First-principles data

DFT (PBEsol) gives the Zn_Sb defect in a sheet of BiSbSeTe2 (14.3% Zn) (remark: doubtful) a net spin magnetisation per cell of 0.045 μB and a maximum spin magnetic moment on a single atom of 0.002 μB.
DFT (PBE) gives the Hg_Al defect in Cu2InAlO4 [P-1] (1 in 4) a length of lattice vector a of 3.218 Å, a length of lattice vector b of 5.533 Å, a lattice parameter c of 6.066 Å, an average of the 6 shortest interatomic distances from the doping site of 2.413 Å and a relative variation of the volume per atom of 5.070 %.
PBE+D3(BJ) gives the (100) surface plane of wurtzite-derived zinc silicon nitride (10.5 Å film) a valence band maximum below the vacuum level of 5.53 eV.
DFT (PBEsol) gives the neutral In_Sb defect (site 3 of 5) in In4Al4As3Sb5 [Cm] (48-atom cell) a mean outward NN displacement Δr around the defect of 0.000 Å and a maximum host-atom displacement Δr_max of 0.057 Å.
Measurements on Al2Cu (I4/mcm) find a volume of 14.96 Å³/atom (diffraction). DFT (r2SCAN) gives theta-Al2Cu [I4/mcm] a mean atomic volume of 14.4 A^3/atom.
DFT (PBEsol) predicts that a neutral Al vacancy (next to 1 As and 3 Sb) in Al2Ga2AsPSb2 [Pm] (32-atom cell, from the pure elements) (remark: doubtful: it includes the strain energy of another functional's geometry) has an E_f of 1.86 eV.
DFT (PBE) predicts that a 2D form of SnMoS4 has a workfunction of 5.89 eV.
DFT (PBEsol) gives Fe5NiC2 [C2] a density of 7.865 g/cc, an avg. NN distance rNN of 1.876 Å, a length of lattice vector a of 7.799 Å, a length of lattice vector b of 4.573 Å, a lattice parameter c of 4.969 Å and a conventional-cell β of 120.4 degrees.
As measured, SiO2 (amorphous) has an ionisation energy of 9.4 eV. DFT (PBE) predicts that the (0001) surface of α-quartz SiO2 [P3121] (5.5 Å film) has a valence band maximum below the vacuum level of 8.32 eV.
PBE+D3(BJ) predicts that NbWSeS3 [Cm] has a mean atomic volume of 18.5 A^3/atom.
PBE+D3(BJ) predicts that the neutral V_Ti defect in ordered Hf0.5Ti0.5Se2 [P-3m1] (24-atom cell) has a mean outward NN displacement Δr around the defect of -0.018 Å and a maximum host-atom displacement Δr_max of 0.087 Å.
DFT (PBEsol) predicts that the neutral B_i defect in beryllium [P63/mmc] (72-atom cell, from the pure elements) (remark: doubtful) has an E_f of 3.57 eV.
Experiment gives BN (phase not stated) a formation enthalpy of -60.1 kcal/mol (298 K, mean of calorimetric and equilibrium measurements). r2SCAN+rVV10 gives boron nitride [P-6m2] (remark: doubtful: it includes the strain energy of another functional's geometry) a formation enthalpy of -1.45 eV per atom.
DFT (PBEsol) predicts that the (110) surface plane of CoNi2Cu2 [I4/mmm] (5.2 Å film) has a spin polarization near the Fermi level of -76.91 % and a maximum spin magnetic moment on a single atom of 1.788 μB.
PBE+D3(BJ) gives a 2D form of CuSnO2 [P4mm] (3 layers) (remark: doubtful) an electronic density of states near the Fermi level (within about 0.2 eV) of 0.362 states/eV per atom.
DFT (PBEsol) gives BaReO3 [Pm-3m] an electronic density of states near the Fermi level (within about 0.4 eV) of 0.570 states/eV per atom.
DFT (PBEsol) gives In2AlGa2As5 [P1] a hole eff. mass (directional harmonic avg.) of 0.067 m_e and a mixing enthalpy with respect to C2 In2Ga3As5 and C2 In2Al3As5 of 1.217 meV per atom.
As measured, CdGeAs2 (I-42d) has a C44 of 42.1 GPa (chalcopyrite, single crystal, 290 K, ultrasonic wave velocity), a Poisson's ratio of 0.32, a longitudinal speed of sound of 3.78 km/s and a Debye temperature of 241 K (calorimetric, specific heat). DFT (PBEsol) gives chalcopyrite cadmium germanium diarsenide [I-42d] an elastic stiffness c44 of 38.50 GPa, a ν (Hill average) of 0.297, a longitudinal acoustic velocity (polycrystalline average) of 4.251 km s⁻¹, a speed of sound (shear waves, polycrystal) of 2.283 km s⁻¹ and an elastic-constant Debye temperature TD of 259.6 K.
HSE06@PBE gives the (010) surface of monoclinic NaOH [P21/m] (5.1 Å film) a CBM depth below vacuum of 1.54 eV.
DFT (PBEsol) gives the (001) surface plane of orthorhombic Ti3Sn (7.0 Å film) an electronic density of states near the Fermi level (within about 0.2 eV) of 1.812 states/eV per atom.
r2SCAN+D3(BJ) gives CeSn3 [Pm-3m] an electronic density of states near the Fermi level (within about 0.2 eV) of 1.300 states/eV per atom.
DFT (LDA) predicts that a (0001) thin film of cobalt metal (about 10 Å thick, with Pd for the outermost Co) has an electronic density of states near the Fermi level (within about 0.2 eV) of 1.099 states/eV per atom, a spin polarization near the Fermi level of -63.75 % and a maximum spin magnetic moment on a single atom of 1.711 μB.
DFT (PBEsol) gives YFeNi4 [P-6m2] an electronic density of states near the Fermi level (within about 0.4 eV) of 1.119 states/eV per atom, a spin polarization near the Fermi level of -44.05 % and a maximum spin magnetic moment on a single atom of 2.517 μB.
rev-vdW-DF2 predicts that a 2D form of PbSi3C3Sn [P3m1] (1 layer) has a cleavage energy Ecl of 0.53 J m⁻².
DFT (PBE) predicts that the (110) surface plane of B3 magnesium selenide (4.2 Å film) has a CBM depth below vacuum of 3.48 eV.
DFT (PBE) predicts that the neutral v_Mo defect in VMoN2 [P63/mmc] (32-atom cell, from the pure elements) has an E_f of 1.52 eV.
MACE-MPA-0 (machine-learned potential) predicts that RuIrCo [P3m1] has an elastic stiffness c44 of 141.5 GPa, a ν (Hill average) of 0.255, a longitudinal acoustic velocity (polycrystalline average) of 5.895 km s⁻¹, a speed of sound (shear waves, polycrystal) of 3.379 km s⁻¹ and an elastic-constant Debye temperature TD of 472.0 K.
When undoped SiC (4H, P63mc) is measured, the band gap is 3.26 eV (below 5 K). DFT (PBE) gives a neutral C vacancy (site 1 of 2) in 4H-SiC [P63mc] (72-atom cell) (remark: doubtful) a calculated max. energy gap near EF of 1.310 eV.
DFT (LDA) predicts that the neutral H_i defect in ordered WSe1.5Te0.5 [P3m1] (24-atom cell, from the pure elements) (remark: doubtful: it includes the strain energy of another functional's geometry) has an E_f of 0.87 eV.
DFT (PBE) gives the Au_Ag defect in 3C-metallic silver (1 in 27) (remark: doubtful: it includes the strain energy of another functional's geometry) a substitution energy E_sub of -0.14 eV.
DFT (PBEsol) gives the neutral V_In defect (next to 6 In and 6 Zr) in ZrTiInC [P-6m2] (32-atom cell, from the pure elements) an E_f of 2.61 eV.
DFT (PBE) predicts that the (100) surface plane of orthorhombic TiNiSi [Pnma] (6.1 Å film) has an electronic density of states near the Fermi level (within about 0.2 eV) of 0.765 states/eV per atom.